At the G0W0@r²SCAN level, orthorhombic ruthenium arsenide (Pnma, no. 62) (start: r²SCAN) shows a lifetime of electrons at 2 eV by G0W0 of 7.8 fs, an inelastic mean free path of electrons at 2 eV by G0W0 of 2.7 nm, a lifetime of holes at 2 eV by G0W0 of 3.6 fs, an inelastic mean free path of holes at 2 eV by G0W0 of 0.8 nm and an inelastic mean free path of electrons at 5 eV by G0W0 of 1.0 nm.
At the G0W0 with spin-orbit coupling level, cubic Ba$_2$Sn (Fm-3m, no. 225) shows a computed band gap of 0.63 eV.
At the r2SCAN level, tetragonal Y$_2$Co$_2$C$_3$ (P-4m2, no. 115) shows a bulk modulus of 140 GPa.
At the r2SCAN level, the cubic Rb$_2$Ba$_2$Mg$_7$Ga$_4$F$_{24}$(111) surface (Fd-3m, no. 227) (remark: may be polar) shows a surface energy of 0.61 J/m2.
According to r2SCAN, SrNiH3 (Cmcm) has a bulk modulus of 56 GPa.
According to Meep, on r²SCAN with the gap of HSE06, tetragonal Gd$_2$Y$_2$HO$_4$TeF (I-4m2, no. 119) (gap: HSE06, wavelength: 193, period: 100, width: 30, height: 150) has a wire-grid extinction ratio at 193 nm of 36.9 dB and a wire-grid transmittance at 193 nm of 27 %.
At the r2SCAN level, half-Heusler LiAlGe shows a shear modulus of 59 GPa and a Young's modulus of 134 GPa.
According to DD-r²SCANH with spin-orbit coupling, tetragonal CdGa$_2$SiP$_4$ (I-4, no. 82) has a computed band gap of 1.89 eV.
At the HSE06+D3 level, trigonal HfSnS$_4$ (P-3m1, no. 164) shows a formation energy of -1.15 eV/atom.
At the the bands' velocities (r²SCAN, with PBEsol's spin-orbit correction) level, rhombohedral NiPd$_2$Sn$_4$ (R-3m, no. 166) shows a plasma energy in r2SCAN, with any correction for spin-orbit coupling of 6.30 eV.
According to r²SCAN+U, MnTiSiO5 (P-1) has a largest atomic moment of 4.13 μB, a magnetisation of 0.00 T and a lead of parallel spins over the best other order of -0.9 meV per magnetic atom.
At the r2SCAN level, the (40-41) surface of ZrTi3 (P6/mmm) shows a work function of 3.26 eV.
At the r2SCAN level, cristobalite-type boron phosphate shows a magnetic moment of 0.00 μB/atom.
At the r²SCAN+U, harmonic level, LiNi3O4 (Pm-3m) shows a lowest optical phonon at Γ (negative if imaginary) by r2SCAN+U of 164 cm⁻¹, a highest phonon at Γ without the LO shift by r2SCAN+U of 492 cm⁻¹, a lowest phonon among the waves that double the cell (negative if imaginary) by r2SCAN+U of 143 cm⁻¹, a most imaginary phonon (negative, or 0 if there is none) by r2SCAN+U of 0 cm⁻¹, a top of the phonon spectrum by r2SCAN+U of 512 cm⁻¹ and a mean phonon frequency by r2SCAN+U of 332 cm⁻¹.
According to r2SCAN, tetragonal Mg$_2$CdAs$_2$ (I4$_1$/acd, no. 142) has a shear modulus of 25 GPa and a Young's modulus of 66 GPa.
At the r2SCAN level, BeZn8As6 (P-1) shows a density of 5.54 g/cm³, an energy above competing phases of 27 meV/atom and a cohesive energy of 2.38 eV/atom.
According to Meep, on r²SCAN+D4, orthorhombic TaAlSi (Cmcm, no. 63) has a wire-grid extinction ratio at 365 nm of 52.8 dB and a wire-grid transmittance at 365 nm of 58 %.
According to r²SCAN+U, Co2Ga2GeO8 (C2/m) has a shear modulus of 96 GPa and a Young's modulus of 243 GPa.
At the r2SCAN level, the (21-31) surface of Gd6WO12 (R-3) shows a surface energy of 0.95 J/m2.
According to r²SCAN+U, tetragonal MgNiO$_2$ (P4/mmm, no. 123) (remark: without LO-TO splitting) has a highest zone-center phonon of 523 cm-1.
According to r2SCAN, the tetragonal LaTh$_2$CuAs$_4$(301) surface (I-42d, no. 122) has a surface energy of 1.10 J/m2.
At the r2SCAN level, W2Tc5Ge2 (Cmcm) shows a largest atomic moment of 1.40 μB, a magnetisation of 0.00 T, a size of the spin polarisation at Fermi level of 0.00 % and a lead of parallel spins over the best other order of -83 meV per magnetic atom.
Experiment gives NaNbO3 (R-3) a volume of 12.83 Å³/atom (diffraction). At the r2SCAN level, ilmenite-type sodium niobate (R-3, no. 148) shows a volume of 12.8 Å³/atom.
At the r2SCAN level, orthorhombic Li$_4$B$_3$C$_5$ (Pmm2, no. 25) shows a shear modulus of 139 GPa and a Young's modulus of 328 GPa.